Calculated properties

We ran SevenNet-l3i5 (machine-learned potential) on Cl substituting for O (ClO) (site 1 of 2) in SrCa2Cu3O6 (P2/m, #10) (substitution level 1/12) and found that its substitution energy E_sub is 1.62 eV.
We ran PBEsol on a neutral Mg-on-Zn antisite defect (MgZn) in ordered Mg0.5Zn0.5Se (R3m, #160) (supercell size: 28 atoms) and found that its average outward displacement of the defect's nearest neighbors is 0.098 angstrom and its maximum host-atom displacement is 0.098 angstrom.
When rhombohedral BaTiO3 (R3m, #160) is calculated with revPBE, the cell volume per atom is 13.9 A^3/atom. Experiment gives it a volume of 12.84 Å³/atom (diffraction).
When the (0 0 1) face of RuCo4 (C2/m, #12) (d_slab = 15.8 Å) is calculated with r2SCAN, the N(E) within ~0.2 eV of E_F is 0.868 states/eV per atom, the near-E_F spin polarization is -34.42 % and the largest on-site spin moment is 2.027 Bohr magnetons.